Calculated properties

Task: estimate the DFT-PBEsol result for ZrPtO4 in I41md (remark: doubtful).
Answer: static dielectric constant κ 22.5

Task: estimate the HSE06+D3(BJ) result for PdSnTe4 in C2/m (remark: without LO-TO splitting).
Answer: ω_max(Γ) 205 cm-1

Q: What does rev-vdW-DF2 give for Ta7Mo in Cmmm ((010) biaxial strain, ε = -0.8%)?
A: The density of states N(E) averaged over approximately EF ± 0.2 eV is 1.187 states/eV per atom.

Q: What does DFT (LDA) give for Li9BiSb2 in Immm?
A: The orientationally averaged effective hole mass (harmonic average) is 0.251 m₀, the Voigt–Reuss–Hill shear modulus is 28.21 GPa, the E_Hill is 67.01 GPa, the maximum zone-centre vibrational frequency of the computational cell is 409.1 cm-1, the ΔH_mix relative to Li3Sb (Fm-3m) and Li3Bi (Fm-3m) is 1.203 meV per atom and the VRH Poisson's ratio is 0.188.

Q: What does DFT-PBEsol give for Rh3Ga in Pm-3m?
A: The elastic constant C44 is 116.3 GPa, the Drude plasma energy ħω_p averaged over directions is 5.028 eV, the ⟨ρλ⟩ (orientational average) is 7.331 10⁻¹⁶ Ω m² and the VRH Poisson's ratio is 0.386.

Q: What does DFT-PBEsol give for TlScF6 in R-3 (at a pressure of 15 GPa)?
A: The volume is 11.7 Å^3/atom.

Q: What does DFT-PBEsol give for Lu2TaNbSe8 in P2?
A: The ΔEf is -1.03 eV atom⁻¹.

Q: What does PET-OMAD-S (machine-learned potential) give for Sc2RuIn in P4/mmm (at a pressure of 1 GPa)?
A: The volume is 18.5 Å^3/atom.
Experiment gives Sc2RuIn (P4/mmm) at ambient pressure a volume of 19.23 Å³/atom (293 K, diffraction).